{"compound": "Re2Sb4O13", "space_group": "P21/c", "method": "r²SCAN+rVV10", "mean atomic volume [Å³/atom]": 16, "experiment": "Re2Sb4O13 (P-1): volume = 15.76 Å³/atom (295 K, diffraction)"}
{"compound": "YIr3B", "space_group": "Pm-3m", "method": "DFT-r2SCAN", "mean atomic volume [Å³/atom]": 15}
{"compound": "Ba3Au2F4", "space_group": "I4/mmm", "method": "r²SCAN+rVV10", "mean atomic volume [Å³/atom]": 23}
{"compound": "hexagonal Li2O2", "space_group": "P63/mmc", "method": "DFT-HSE06", "mean atomic volume [Å³/atom]": 8, "experiment": "volume = 8.37 Å³/atom (diffraction)"}
{"compound": "Sr2H2(BH4)I", "space_group": "Pmm2", "method": "DFT-r2SCAN", "mean atomic volume [Å³/atom]": 15}
{"compound": "Cs2ZrSCl4", "space_group": "P4/mmm", "method": "DFT-r2SCAN", "mean atomic volume [Å³/atom]": 35}
{"compound": "AcZrO2N", "space_group": "Pnma", "method": "r²SCAN+rVV10", "mean atomic volume [Å³/atom]": 15}
{"compound": "ordered ZnI1.5Cl0.5", "space_group": "P2221", "method": "r²SCAN+rVV10", "mean atomic volume [Å³/atom]": 34}
{"compound": "TaCoGe", "space_group": "Pnma", "method": "DFT-r2SCAN", "mean atomic volume [Å³/atom]": 14}
{"compound": "BaCdGa", "space_group": "P-6m2", "method": "r²SCAN+rVV10", "mean atomic volume [Å³/atom]": 30}
{"compound": "LaCo4B4", "space_group": "P42/n", "method": "DFT-r2SCAN", "mean atomic volume [Å³/atom]": 11}
{"compound": "KNi3TlS2", "space_group": "R-3m", "method": "DFT-r2SCAN", "mean atomic volume [Å³/atom]": 21}
{"compound": "NaCu2O3", "space_group": "Pmmn", "method": "DFT-r2SCAN", "mean atomic volume [Å³/atom]": 12}
{"compound": "LuTl", "space_group": "Pm-3m", "method": "DFT-r2SCAN", "mean atomic volume [Å³/atom]": 26}
{"compound": "PbSnF4", "space_group": "P2/c", "method": "r²SCAN+rVV10", "mean atomic volume [Å³/atom]": 16}
{"compound": "Sb2S3", "space_group": "Fdd2", "method": "DFT-r2SCAN", "mean atomic volume [Å³/atom]": 30, "experiment": "Sb2S3 (Pnma): volume = 24.25 Å³/atom (173 K, diffraction)"}